Calculated properties

Ag2 Ge1 Hg1 Se2 Te2 (P1, #1), P1 atomic arrangement with 50% mixed pairs by PBEsol → average volume per atom 28.9 Å^3/atom
C$_{28}$H$_{20}$F$_4$N$_6$ (P2$_1$/m, #11) by PET-OMAD-S+D3(BJ) (machine-learned potential) → average volume per atom 10.1 Å^3/atom [observed: volume 10.30 Å³/atom (200 K, diffraction)]
Sr2ScRuO6 (P4/mmm) by SevenNet-0 (machine-learned potential) → average volume per atom 13.2 Å^3/atom
PtNi3Ge2Si2 (Pm) by r²SCAN → average volume per atom 13.4 Å^3/atom
C$_{14}$H$_8$S$_2$ (P2$_1$/c, #14), under 8 GPa by HSE06+D3 → average volume per atom 8.4 Å^3/atom
Ag1 C2 Li1 (P-6m2, #187), (0001)-plane biaxial strain: -3% by MACE-MPA-0 (machine-learned potential) → average volume per atom 16.8 Å^3/atom
Be1 Hg3 S2 Se2 (R3m, #160) by PBEsol → average volume per atom 24.2 Å^3/atom
K2PdH3Cl (Amm2) by PBEsol → average volume per atom 18.6 Å^3/atom